Computed values

Zr4Nb2C3N3 (P3m1) by WC (remark: doubtful: it includes the strain energy of another functional's geometry) => formation energy -1.44 eV per atom
orthorhombic Ca2TmMn4O8 (Amm2, #38) by PBE+U => formation energy -2.48 eV per atom
tetragonal TaSi4Ge5 (I-4m2, #119) by PBE (remark: doubtful: it includes the strain energy of another functional's geometry) => formation energy 0.31 eV per atom
hexagonal HfSiC2 (P6_3mc, #186) by PBEsol => formation energy 0.01 eV per atom
monoclinic PbGe4SiN8 (C2/m, #12) by PET-OMat-S (machine-learned potential) => formation energy 0.15 eV per atom
tetragonal InScPCl (P4mm, #99) by rev-vdW-DF2 => formation energy -0.86 eV per atom
monoclinic InAlPAs (Cc, #9) by PET-OMat-S (machine-learned potential) => formation energy -0.39 eV per atom
tetragonal VMoO5 (I4mm, #107) by r2SCAN => formation energy -2.17 eV per atom
trigonal FeTe2 (P-3m1, #164) by rev-vdW-DF2 => formation energy -0.09 eV per atom; vs measured: FeTe2 (Pnnm): formation enthalpy -17.2 kcal/mol (298 K)
beta-Si3N4 (P6_3/m, #176) by PBE+D2 => formation energy -1.20 eV per atom; vs measured: formation enthalpy -828 kJ/mol (powder, 298.15 K, fluorine combustion calorimetry)
orthorhombic InGa3N3Sb (Pmm2, #25) by PET-OMat-S (machine-learned potential) => formation energy -0.11 eV per atom
PtPdNi2Ge4 (Pm) by r2SCAN (remark: doubtful: it includes the strain energy of another functional's geometry) => formation energy -0.34 eV per atom